## VTaGe in Imma
PET-OMat-S (machine-learned potential) results
formation energy from the elements: -0.3 eV/atom

## Ni2Se3 in R-3m
rVV10 results
formation energy from the elements: -0.2 eV/atom

## Pb₄ZnS₃Se₂ in I4/mmm
PET-OMAD-S (machine-learned potential) results
formation energy from the elements: -0.5 eV/atom

## CoFeTaTi in F4̄3m
DFT (LDA) results
formation energy from the elements: -0.3 eV/atom

## C₂₂H₁₅I₂O₆P in P1
SevenNet-0+D3(BJ) (machine-learned potential) results
formation energy from the elements: -0.3 eV/atom

## In₂AuAgTe₄ in I4̄
AM05 results
remark: doubtful: it includes the strain energy of another functional's geometry
formation energy from the elements: -0.2 eV/atom

## Zn5CrNi2O8 in P4/mmm
DFT-HSE06 results
remark: doubtful: it includes the strain energy of another functional's geometry
formation energy from the elements: -1.4 eV/atom

## In₂Ir₄WMo in P4/mmm
DFT-HSE06 results
remark: doubtful: it includes the strain energy of another functional's geometry
formation energy from the elements: -0.3 eV/atom

## Ga₂Sc₂YN₅ in R3m
WC results
remark: doubtful: it includes the strain energy of another functional's geometry
formation energy from the elements: -1.2 eV/atom

## BiTe in Fm-3m
DFT-PBEsol results
formation energy from the elements: -0.1 eV/atom
lab value: BiTe (P-3m1): formation enthalpy = -34 kJ/mol (298 K, EMF of concentration cells)

## SnPb₂HgTe₄ in P2/m
DFT-r2SCAN results
formation energy from the elements: -0.3 eV/atom

## Hg₃S₂Te in Cc, ordered P1 structure
DFT-PBEsol results
remark: doubtful: it relaxed to a cell whose proportions differ from the given one's by over 8%
formation energy from the elements: -0.1 eV/atom

## Cd₂Si₂PAs₃ in Cm, P1 ordering, 50% unlike pairs
DFT-r2SCAN results
formation energy from the elements: -0.1 eV/atom

## CdPtLa₂Mg₄ in Amm2
PET-OMAD-S (machine-learned potential) results
formation energy from the elements: -0.4 eV/atom

## Zn₂MgK₃P₃O₁₂ in C2
DFT-PBEsol results
formation energy from the elements: -2.3 eV/atom

## WSrF₆ in C2/m
PET-MAD-S 1.6 (machine-learned potential) results
remark: doubtful: it relaxed to a cell whose proportions differ from the given one's by over 8%
formation energy from the elements: -3.1 eV/atom

## PdAgCo₄ in P4/mmm
DFT-PBEsol results
formation energy from the elements: 0.2 eV/atom

## ikunolite (Bi₄S₃) in R3̄m
r2SCAN+rVV10 results
formation energy from the elements: -0.3 eV/atom

## NbVB2 in P-1
rVV10 results
remark: doubtful: it includes the strain energy of another functional's geometry
formation energy from the elements: -0.7 eV/atom

## Np2Pt2Sn in P4/mbm
DFT-PBEsol results
formation energy from the elements: -0.3 eV/atom

## BiAsSe₃ in R3m
r2SCAN+D4 results
formation energy from the elements: -0.2 eV/atom

## Sc3Se2S in Immm
MS-B86bl results
remark: doubtful: it includes the strain energy of another functional's geometry
formation energy from the elements: -1.7 eV/atom

## GdFeGe2 in Cmcm
MACE-MPA-0 (machine-learned potential) results
formation energy from the elements: -0.5 eV/atom

## Ga₂Al₂NAs₃ in P3m1
DFT-PBEsol results
formation energy from the elements: -0.2 eV/atom